Within PBE, Ta2LuScO8 (No. 44) is found to have a theoretical band gap of 3.18 eV.
Within PBE0, Li2Cu2TeO6 (C2/m) is found to have a theoretical band gap of 4.71 eV.
Within PET-OMAD-S (machine-learned potential), ZnGeN2 (No. 187) is found to have a volume of 11.0 Å³/atom. In the lab, ZnGeN2 (Pna21) shows a volume of 11.40 Å³/atom (diffraction).
Ti2ZrBa3O9 (No. 99) was studied in MACE-MPA-0+D3(BJ) (machine-learned potential), where its volume equals 13.7 Å³/atom.
ScCuRbN2 (No. 115) was studied in PET-OMat-S (machine-learned potential) (remark: without LO-TO splitting), where its highest zone-center phonon frequency equals 553 cm-1.
Al2FeRu (No. 123) (at p = 6 GPa) was studied in PBEsol, where its density of states within about 0.2 eV of the Fermi level equals 0.914 states/eV per atom, its mean Fermi velocity equals 3.592 10⁵ m/s, its spin polarisation near the Fermi level equals -43.26 % and its largest spin moment on one atom equals 0.782 μB.
Within PBEsol, CuInO (No. 67) (at p = 5 GPa) is found to have a density of states within about 0.2 eV of the Fermi level of 0.133 states/eV per atom.
VTi3O8 (No. 8) ((001) in-plane biaxial strain of +0.5%) was studied in PBE, where its lattice constant a equals 10.46 Å, its lattice constant b equals 3.837 Å, its lattice constant c equals 7.491 Å, its density equals 3.832 g/cm³, its mean distance to the nearest neighbour equals 1.888 Å and its shortest distance from Ti to its first shell of neighbours equals 1.855 Å.
Within LDA, In3NAsSb (No. 156) ((0001) in-plane biaxial strain of -0.8%) (remark: doubtful: it includes the strain energy of another functional's geometry) is found to have an energy relative to the unstrained cell of -0.385 meV/atom.
Within GFN1-xTB (tight binding), MoWS2Se2 (No. 187) (remark: doubtful: it relaxed to a cell whose proportions differ from the given one's by over 8%) is found to have a mean electron effective mass of 0.83 m_e.
Within HSE06@PBE, a sheet of HfPtSSe3 (remark: doubtful) is found to have an ionization energy of 5.81 eV.
Na2NiCl4 (I41/amd) (spins ferromagnetic) was studied in PBE (remark: doubtful: it includes the strain energy of another functional's geometry), where its formation energy equals -1.20 eV/atom.
KBiO2 (R-3m) was studied in LDA, where its hole mass (harmonic mean over directions) equals 2.409 m_e, its shear modulus (Hill average) equals 43.51 GPa, its Young's modulus (Hill average) equals 111.2 GPa, its elastic constant C11 equals 158.6 GPa and its elastic constant C12 equals 56.97 GPa.
HgCdSSe (No. 160) (uniaxial strain ε = -1.5% along [0001]) was studied in PBEsol (remark: without LO-TO splitting), where its highest zone-center phonon frequency equals 262 cm-1.
Ge5Si3 (No. 156) (uniaxial strain ε = +1% along [11-20]) was studied in PBE, where its mean transverse strain equals -0.181 %.
anatase HfO2 was studied in PBEsol (remark: doubtful), where its lattice constant c equals 10.46 Å.